DFT results

| Formula | Space group | Theory | Remark | Enthalpy of formation [eV/atom] | experiment |
|---|---|---|---|---|---|
| ordered FeNi2Mg0.5Hg0.5N | I4/mmm, #139 | r²SCAN | - | -0.1 | - |
| InRhZr4 | P4/mmm, #123 | vdW-DF2 | - | -0.3 | - |
| Zn3SnSe4 | R3m, #160 | r2SCAN+rVV10 | doubtful: it includes the strain energy of another functional's geometry | -0.6 | - |
| Al2In4PN5 | P3m1, #156 | r2SCAN+rVV10 | - | -0.4 | - |
| CuRh2Zr | P4/mmm, #123 | PET-OMat-S (machine-learned potential) | - | -0.6 | - |
| Sr3HfTi2Pt6 | Cmmm | GGA-PBEsol | - | -0.8 | - |
| PdRh2Mg6 | P-3m1, #164 | GGA-PBEsol | - | -0.4 | - |
| GaB4P4Sb | I-4 | LDA | doubtful: it includes the strain energy of another functional's geometry | -0.2 | - |
| InNi3 | I4/mmm, #139 | GGA-PBEsol | - | -0.1 | InNi3 (P63/mmc): formation enthalpy -46.93 kJ/mol (298.15 K, experimental value quoted from Schmid) |
| InK2CsCl6 | R3, #146 | LAK | doubtful: it includes the strain energy of another functional's geometry | -2.0 | - |
| GaPt2Zn | I4/mmm, #139 | MS2 | doubtful: it includes the strain energy of another functional's geometry | -0.6 | - |
| ordered In0.75Al0.25P0.75As0.25 | Amm2, #38 | MS0 | - | -0.4 | - |
| ZnMnP | P4/nmm | SOGGA | - | -0.4 | - |
| TiV2Sb | Ama2 | revTPSS | doubtful: it includes the strain energy of another functional's geometry | -0.3 | - |
| AlIn5Sb6 | P3m1, #156 | r²SCAN | - | -0.2 | - |
| CaHg2Zn2Se5 | I-4m2 | rVV10 | - | -0.6 | - |
| vacancy-ordered double perovskite rubidium hexachlorohafnate | Fm-3m, #225 | PET-MAD-S 1.6 (machine-learned potential) | - | -2.3 | - |
| Nb4RuAlC2 | P-6m2 | r2SCAN+SOC | - | -0.5 | - |
| CdPb2Sn2Te5 | Imm2 | GGA-PBEsol | - | -0.3 | - |
| Nb4Zr2C3 | P-3m1, #164 | r²SCAN | - | -0.6 | - |
| PdPt3Se4 | C2/m | optB88-vdW | doubtful: it includes the strain energy of another functional's geometry | -0.1 | - |
| ordered Ga0.5Al0.5BN2 | R3m, #160 | mBEEF | - | -0.8 | - |
| NiIrW2 | P4/mmm, #123 | GGA-PBEsol | - | -0.1 | - |
| ordered SrMgAuSi1.5Ge0.5 | C2, #5 | AM05 | doubtful: it includes the strain energy of another functional's geometry | -0.5 | - |
| Ca3BrCl5 | Amm2, #38 | LDA | doubtful: it includes the strain energy of another functional's geometry | -2.5 | - |
| PSeBr | R3m, #160 | HSE06+D3(BJ) | - | -0.1 | - |
| ScPt6Zn | P4/mmm | BEEF-vdW | - | -0.7 | - |
| Sr2CrSbO6 | C2/m | HSE06 | - | -2.4 | - |
| CuAt | F-43m, #216 | PBEsol+SOC | - | 0.2 | - |
| TlMoOCl4 | C2, #5 | HSE06 | doubtful: it includes the strain energy of another functional's geometry | -1.2 | - |
| Ga6InP4Sb3 | Cm, #8 | vdW-DF-C09 | doubtful: it includes the strain energy of another functional's geometry | -0.2 | - |
| Mo2NbC2 | R-3m, #166 | GGA-PBEsol | - | -0.3 | - |